alpha-GeTe / AM05, Reuss's bound, as under hydrostatic pressure / bulk modulus 37 GPa; vs experiment: bulk modulus 38.7 GPa (rhombohedral, ceramic, 300 K, derived from ultrasonic sound velocities)